Q: What does DFT-HSE06 give for triclinic CaGe$_2$O$_5$?
A: The calculated smallest direct gap is 4.611 eV.

Task: estimate the r2SCANh result for InAl$_7$As$_7$P (space group No. 8).
Answer: calculated smallest direct gap 2.261 eV

Q: What does MN12-SX give for Ge$_2$S$_3$H$_2$ (space group No. 148) (biaxial ε$_∥$ = -0.75%, (0001) plane)?
A: The calculated smallest direct gap is 3.291 eV.

Task: estimate the HSE06+D3(BJ) result for AgAuS$_2$ (space group No. 12) (biaxial ε$_∥$ = +0.75%, (010) plane) (remark: doubtful).
Answer: calculated smallest direct gap 1.609 eV

Task: estimate the DFT-HSE06 result for Ba$_2$SnOS$_3$ (space group No. 71).
Answer: calculated smallest direct gap 1.628 eV

Task: estimate the QSGW result for c-Hf$_3$N$_4$ ((110) plane strained biaxially by +3%, remaining dimensions unchanged).
Answer: calculated smallest direct gap 2.125 eV
Measurements on unstrained Hf3N4 (cubic Th3P4 type, I-43d) find a band gap of 1.8 eV (nearly direct; spectroscopy combined with theory, soft X-ray spectroscopy).

Q: What does DFT-HSE06 give for AgBr (space group No. 186) (at a pressure of 3 GPa)?
A: The calculated smallest direct gap is 2.139 eV.
When AgBr (phase not stated) at ambient pressure is measured, the smallest direct gap is 4.44 eV (4.2 K, exciton peak plus binding energy, optical absorption).

Task: estimate the DFT-HSE06 result for CuNbO$_3$ (space group No. 14) (biaxial ε$_∥$ = -1%, (001) plane).
Answer: calculated smallest direct gap 1.947 eV and median energy of the optical transitions 6.162 eV
As measured, unstrained CuNbO3 (C2/m) has a smallest direct gap of 2.09 eV (powder, diffuse reflectance).

Task: estimate the DFT-r2SCAN result for InGaPAs (space group No. 25).
Answer: calculated smallest direct gap 0.731 eV

Q: What does HSEsol give for Sr$_2$CdZnO$_2$Te$_2$ (space group No. 156)?
A: The calculated smallest direct gap is 2.170 eV, the hole mass (harmonic mean over directions) is 0.344 m_e, the shear modulus (Hill average) is 25.12 GPa, the Young's modulus (Hill average) is 64.87 GPa, the elastic constant C11 is 95.30 GPa and the elastic constant C12 is 43.60 GPa.

Task: estimate the r2SCAN0 result for tetragonal CaTiO$_3$ perovskite (applied [100]–[001] shear of +2.25%).
Answer: calculated smallest direct gap 4.909 eV
Measurements on unstrained CaTiO3 (orthorhombic perovskite, Pnma) find a smallest direct gap of 3.5 eV (Gamma-Gamma, approximate).

Q: What does DFT-HSE06 give for TiSi$_2$O$_6$ (space group No. 5) (applied [001]–[010] shear of +5.4%)?
A: The calculated smallest direct gap is 6.130 eV.